First-principles data

DFT (PBE) predicts that LuScO3 (lutetium scandium oxide) [P3m1] has a density of 7.404 g/cm^3, a mean nearest-neighbor separation of 2.159 angstrom, a unit cell dimension a of 3.484 angstrom, a c of 5.715 angstrom and a ⟨d⟩ from the Lu site to its 7 NNs of 2.295 angstrom.
DFT (PBE) predicts that Li2ZrMoO6 [R3] has a density of 4.466 g/cm^3, a mean nearest-neighbor separation of 1.948 angstrom, a unit cell dimension a of 5.222 angstrom, a c of 14.03 angstrom and a ⟨d⟩ from the Zr site to its 6 NNs of 2.126 angstrom.
Measurements on unstrained K3CoF6 (cubic, Fm-3m) find a density of 3.11 g/cm³. DFT (PBEsol) predicts that K3CoF6 (potassium cobalt fluoride) [Fm-3m] (+3% isotropic strain within the (001) plane) has a density of 2.772 g/cm^3, a mean nearest-neighbor separation of 2.210 angstrom, a minimum first-shell distance around Co of 1.873 angstrom, a d_max from Co to its first coordination shell of 1.951 angstrom and a strain component in the direction normal to (001) of -1.340 %.
In the lab, unstrained Y2CdS4 (spinel, Fd-3m) shows a density of 3.94 g/cm³ (calculated from X-ray cell). DFT (r2SCAN) predicts that spinel Y2CdS4 [Fd-3m] (+0.5% isotropic strain within the (001) plane) has a density of 3.891 g/cm^3, a mean nearest-neighbor separation of 2.620 angstrom, a minimum first-shell distance around Cd of 2.574 angstrom, a d_max from Cd to its first coordination shell of 2.574 angstrom and a strain component in the direction normal to (001) of -0.637 %.
Experimentally, Sn (white tin, I41/amd) has a density of 7.3 g/cm³ (293 K). DFT (PBE) gives Sn [Pm-3m] a density of 6.757 g/cm^3, a mean nearest-neighbor separation of 3.078 angstrom, a unit cell dimension a of 3.078 angstrom and a ⟨d⟩ from the Sn site to its 3 NNs of 3.078 angstrom.
DFT (PBEsol) gives PbMgSeTe [R3m] a density of 6.755 g/cm^3, a mean nearest-neighbor separation of 2.909 angstrom, a unit cell dimension a of 4.214 angstrom, a c of 21.00 angstrom and a ⟨d⟩ from the Mg site to its 6 NNs of 2.882 angstrom.
r²SCAN+rVV10 predicts that CdSnTe2 (cadmium tin telluride) [P4mm] has a density of 6.161 g/cm^3, a mean nearest-neighbor separation of 2.929 angstrom, a unit cell dimension a of 5.592 angstrom, a c of 4.191 angstrom and a ⟨d⟩ from the Te site to its 4 NNs of 2.997 angstrom.
DFT (r2SCAN) gives ordered CdS0.5Se0.5 [P4/mmm] a density of 6.440 g/cm^3, a mean nearest-neighbor separation of 2.784 angstrom, a unit cell dimension a of 3.944 angstrom, a c of 5.567 angstrom and a ⟨d⟩ from the Cd site to its 6 NNs of 2.787 angstrom.
In the lab, unstrained AlSb (sphalerite, F-43m) shows a density of 4.218 g/cm³. DFT (PBE) gives zinc blende AlSb (ε_[110] = -0.8%, uniaxial) a density of 4.126 g/cm^3, a mean nearest-neighbor separation of 2.686 angstrom, a minimum first-shell distance around Sb of 2.686 angstrom, a d_max from Sb to its first coordination shell of 2.692 angstrom and a mean transverse strain ε_trans of 0.195 %.
DFT (PBE) predicts that LaBa2NbO6 (lanthanum barium niobium oxide) [Amm2] has a density of 5.428 g/cm^3, a mean nearest-neighbor separation of 2.159 angstrom, a unit cell dimension a of 8.352 angstrom, a cell length b of 6.533 angstrom, a c of 6.755 angstrom and a ⟨d⟩ from the Ba site to its 3 NNs of 2.729 angstrom.
DFT (PBEsol) predicts that CsTlH2 (cesium thallium hydride) [R-3m] has a density of 6.602 g/cm^3, a mean nearest-neighbor separation of 2.696 angstrom, a unit cell dimension a of 4.117 angstrom, a c of 17.44 angstrom and a ⟨d⟩ from the Tl site to its 6 NNs of 2.578 angstrom.
DFT (PBE) predicts that Li8S3O [Pm-3m] (+0.75% isotropic strain within the (001) plane) has a density of 1.691 g/cm^3, a mean nearest-neighbor separation of 2.275 angstrom, a minimum first-shell distance around S of 2.426 angstrom, a d_max from S to its first coordination shell of 2.429 angstrom and a strain component in the direction normal to (001) of -0.260 %.
DFT (r2SCAN) predicts that LaSn2NbO6 (lanthanum tin niobium oxide) [P4/mmm] has a density of 5.816 g/cm^3, a mean nearest-neighbor separation of 2.243 angstrom, a unit cell dimension a of 4.343 angstrom, a c of 8.556 angstrom and a ⟨d⟩ from the Sn site to its 12 NNs of 3.065 angstrom.
DFT (r2SCAN) predicts that MnZrO3 (manganese zirconium oxide) [R-3] has a density of 5.265 g/cm^3, a mean nearest-neighbor separation of 2.061 angstrom, a unit cell dimension a of 5.430 angstrom, a c of 14.39 angstrom and a ⟨d⟩ from the Zr site to its 6 NNs of 2.118 angstrom.
DFT (r2SCAN) gives ordered Zr0.5Hf0.5C [R-3m] a density of 9.543 g/cm^3, a mean nearest-neighbor separation of 2.332 angstrom, a unit cell dimension a of 3.306 angstrom, a c of 16.20 angstrom and a ⟨d⟩ from the Hf site to its 6 NNs of 2.326 angstrom.
DFT (PBEsol) predicts that Pb3Si3N8 [P-6] has a density of 7.075 g/cm^3, a mean nearest-neighbor separation of 1.854 angstrom, a unit cell dimension a of 8.334 angstrom, a c of 3.191 angstrom and a ⟨d⟩ from the Pb site to its 4 NNs of 2.132 angstrom.
DFT (PBEsol) gives MnNi2Co intermetallic [P3m1] a density of 9.354 g/cm^3, a mean nearest-neighbor separation of 2.400 angstrom, a unit cell dimension a of 2.449 angstrom, a c of 7.907 angstrom and a ⟨d⟩ from the Ni site to its 12 NNs of 2.454 angstrom.
DFT (r2SCAN) gives HfGeSi2Se8 [P3m1] a density of 2.652 g/cm^3, a mean nearest-neighbor separation of 2.276 angstrom, a unit cell dimension a of 7.470 angstrom and a c of 12.17 angstrom.
In experiments on S (Pnnm), the density is 2.02 g/cm³ (cyclododecasulfur (S12), orthorhombic, single crystal, X-ray) and a = 4.725, b = 9.104, c = 14.532 Å (diffraction, on the paper's own axes). r²SCAN+D3(BJ) predicts that cyclododecasulfur (S) has a density of 2.081 g/cm^3, a mean nearest-neighbor separation of 2.049 angstrom, a cell length b of 9.103 angstrom, a c of 14.56 angstrom and a shortest interatomic distance involving S of 2.048 angstrom.
Measurements on K0.5Bi0.5TiO3 (alloy, tetragonal, P4mm) find a density of 5.77 g/cm³ (ceramic, 298 K, X-ray density, powder XRD Rietveld). DFT (PBEsol) predicts that KBiTi2O6 (potassium bismuth titanium oxide) [Amm2] has a density of 6.009 g/cm^3, a mean nearest-neighbor separation of 1.997 angstrom, a unit cell dimension a of 7.771 angstrom, a cell length b of 5.522 angstrom, a c of 5.664 angstrom and a ⟨d⟩ from the Ti site to its 6 NNs of 1.983 angstrom.
DFT (PBE) predicts that InGaNAs [Cm] has a density of 5.839 g/cm^3, a mean nearest-neighbor separation of 2.192 angstrom, a unit cell dimension a of 14.87 angstrom, a cell length b of 3.223 angstrom, a c of 7.263 angstrom and a β (conventional cell) of 116.6 °.
DFT (PBE) gives InNO4 [P3221] a density of 5.112 g/cm^3, a mean nearest-neighbor separation of 1.521 angstrom, a unit cell dimension a of 4.435 angstrom, a c of 11.03 angstrom and a ⟨d⟩ from the In site to its 4 NNs of 2.223 angstrom.
DFT (r2SCAN) predicts that ordered Al0.5In1.5O3 [R-3] (R3 chemical order, 12% hetero-pairs) has a density of 6.627 g/cm^3, a mean nearest-neighbor separation of 2.031 angstrom, a unit cell dimension a of 5.304 angstrom and a c of 28.84 angstrom.
DFT (PBE) gives MgZn2S3 (magnesium zinc sulfide) [P3m1] a density of 3.289 g/cm^3, a mean nearest-neighbor separation of 2.379 angstrom, a unit cell dimension a of 3.905 angstrom, a c of 19.20 angstrom and a ⟨d⟩ from the S site to its 4 NNs of 2.395 angstrom.
DFT (PBE) gives Li2MgIn intermetallic [Fm-3m] a density of 3.361 g/cm^3, a mean nearest-neighbor separation of 2.906 angstrom, a unit cell dimension a of 6.712 angstrom and a ⟨d⟩ from the In site to its 8 NNs of 2.906 angstrom.
DFT (PBE) predicts that KYAg8 intermetallic [C2/m] has a density of 7.212 g/cm^3, a mean nearest-neighbor separation of 2.879 angstrom, a unit cell dimension a of 13.65 angstrom, a cell length b of 4.501 angstrom, a c of 7.783 angstrom and a β (conventional cell) of 107.4 °.
DFT (PBE) predicts that ZrGe3O8 [Pm] has a density of 4.011 g/cm^3, a mean nearest-neighbor separation of 1.822 angstrom, a unit cell dimension a of 5.495 angstrom, a cell length b of 3.845 angstrom, a c of 8.565 angstrom and a β (conventional cell) of 90.19 °.
DFT (PBE) predicts that Al2Ga2N3As [Cm] has a density of 4.658 g/cm^3, a mean nearest-neighbor separation of 2.014 angstrom, a unit cell dimension a of 12.51 angstrom, a cell length b of 3.380 angstrom, a c of 5.897 angstrom and a β (conventional cell) of 117.4 °.
DFT (PBEsol) predicts that HfMoSi (hafnium molybdenum silicide) [P3m1] has a density of 9.631 g/cm^3, a mean nearest-neighbor separation of 2.533 angstrom, a unit cell dimension a of 3.291 angstrom, a c of 5.560 angstrom and a ⟨d⟩ from the Si site to its 6 NNs of 2.573 angstrom.
PBE+D3(BJ) gives NbVSe4 (niobium vanadium selenide) [P-6m2] a density of 6.282 g/cm^3, a mean nearest-neighbor separation of 2.541 angstrom, a unit cell dimension a of 3.365 angstrom, a c of 12.39 angstrom and a ⟨d⟩ from the Se site to its 3 NNs of 2.541 angstrom.
DFT (r2SCAN) gives Pb3Zr2SnO9 [Cm] a density of 8.180 g/cm^3, a mean nearest-neighbor separation of 2.116 angstrom, a unit cell dimension a of 10.27 angstrom, a cell length b of 5.860 angstrom, a c of 7.196 angstrom and a β (conventional cell) of 90.60 °.
DFT (PBEsol) gives Na3TaNb2O9 (sodium tantalum niobium oxide) [Cmmm] a density of 5.228 g/cm^3, a mean nearest-neighbor separation of 2.129 angstrom, a unit cell dimension a of 5.579 angstrom, a cell length b of 16.74 angstrom, a c of 3.945 angstrom and a ⟨d⟩ from the Na site to its 12 NNs of 2.789 angstrom.